[PBEsol] ordered NiS₀.₅Se₀.₅ (No. 156): volume = 16.6 Å³ per atom
[PBEsol] Ag3NbS2Te2 (Cmm2): formation energy = -0.19 eV per atom
[Stillinger-Weber (force field)] WSSe, sheet, +0.75% uniaxial strain along a shortest lattice vector: energy relative to the unstrained cell = 0.640 meV/atom, uniaxial stress, positive in tension = 0.908 N/m
[PBEsol] PbSiGe2 (P-4m2): lowest optical phonon at the zone centre (negative if imaginary) = 50.01 cm⁻¹
[MACE-MPA-0 (machine-learned potential)] Co2PtNi (C2/m), +2.4% biaxial strain in the (001) plane: volume = 12.7 Å³ per atom
[HSE06@PBE] ordered In₀.₅Ga₀.₂₅Al₀.₂₅As₀.₅P₀.₅ (No. 25), +1.5% [100]/[010] shear strain: calculated band gap = 1.62 eV
[PET-OMat-S+D3(BJ) (machine-learned potential)] BiSb₃S₃Te₃, two-dimensional crystal, +3% in-plane biaxial strain: energy relative to the unstrained cell = 11.05 meV/atom, mean in-plane stress, positive in tension = 1.920 N/m
[GW (G₀W₀@PBE)] zinc-blende AlP (F-43m): calculated band gap = 2.34 eV [measured: band gap 2.5 eV (4 K, excitonic edge of the indirect gap)]
[PBEsol] GeSi2O6 (C222) (remark: doubtful: the differences between the cells may be largely numerical noise or rounding): mean electron effective mass = 0.54 electron masses
[PET-OMat-S (machine-learned potential)] TiRuIrAl (P4mm): elastic constant C44 = 108.3 GPa, Poisson's ratio (Hill average) = 0.283, longitudinal speed of sound in a polycrystal = 5.772 km/s, transverse speed of sound in a polycrystal = 3.176 km/s, elastic Debye temperature = 435.0 K
[PET-OMat-S (machine-learned potential)] CaHfMoO₆ (No. 149): volume = 13.7 Å³ per atom
[optB88-vdW] AlScHf₂O₇ (No. 5) (remark: doubtful): hole mass (harmonic mean over directions) = 2.529 m_e
[PBEsol] La₂RuAlO₆ (No. 123), at a pressure of 4 GPa: density of states within about 0.2 eV of the Fermi level = 0.281 states/eV per atom
[SCAN] Sc2Al (P63/mmc), on the lattice of Sc2In: density of states within about 0.2 eV of the Fermi level = 1.183 states/eV per atom
[PBE] LaIrGe₃ (No. 107), at a pressure of 4 GPa: volume = 19.6 Å³ per atom
[LDA] Sb₄GaVO₁₀ (No. 8) (remark: doubtful): hole mass (harmonic mean over directions) = 3.129 m_e
[PET-MAD-S 1.6 (machine-learned potential)] AlB₄P₅ (No. 160): lowest optical phonon at the zone centre (negative if imaginary) = 99.70 cm⁻¹
[r2SCAN+rVV10] Ga4Se3S (P3m1), -1.5% biaxial strain in the (0001) plane: hole mass (harmonic mean over directions) = 0.377 m_e
[PBE] Ba₃CrAs₃ (No. 64): net magnetic moment = 0.43 μB per atom
[r2SCAN] Hf₂WVO₈ (No. 65), under biaxial strain of +2% in the (100) plane, other dimensions fixed: mean distance to the nearest neighbour = 1.986 Å, shortest distance from Hf to its first shell of neighbours = 2.036 Å, longest distance from Hf to its first shell of neighbours = 2.148 Å
[r2SCAN] BaAu₂O₄ (No. 88) (remark: doubtful): formation energy = -1.25 eV per atom
[PBEsol] In3AlP3As (Aem2): volume = 24.6 Å³ per atom
[WC] Na₃In (No. 225): density of states within about 0.2 eV of the Fermi level = 0.579 states/eV per atom, mean Fermi velocity = 6.273 10⁵ m/s
[PBEsol] BaNiS₂ (No. 129), +2% uniaxial strain parallel to [110] (remark: doubtful): density of states within about 0.2 eV of the Fermi level = 0.506 states/eV per atom
[MS2] SnMoS3Se (P3m1): calculated band gap = 0.00 eV
[AM05] Hf₂SiN₄ (No. 227): volume = 11.4 Å³ per atom
[PBE] WMn (No. 65), +2.25% [100]/[001] shear strain: net magnetic moment = 0.66 μB per atom
[mBJ] ordered ZnGa₀.₅In₁.₅O₄ (No. 8): calculated band gap = 2.39 eV
[PBEsol] ordered Ga₀.₈₇₅Al₀.₁₂₅P (No. 156): hole mass (harmonic mean over directions) = 0.276 m_e
[MACE-MPA-0 (machine-learned potential)] Zn2InAl3O8 (Cm): formation energy = -2.28 eV per atom
[HSE06] Ge5Si7 (P3m1), -0.5% biaxial strain in the (10-10) plane: calculated smallest direct gap = 0.942 eV
[rVV10] SnPtS₄ (No. 12) (remark: doubtful): hole mass (harmonic mean over directions) = 0.557 m_e